{"compound": "rhombohedral Lu6MoO12", "method": "HSE06 hybrid DFT", "crystallographic density D_x [g/cc]": 9.116, "mean NN distance [Å]": 2.061, "lattice parameter a [Å]": 9.606, "unit cell dimension c [Å]": 9.148, "average Lu-site bond length (6 nearest neighbors) [Å]": 2.246, "measured": "a = 9.594, c = 9.127 Å (powder X-ray diffraction)"}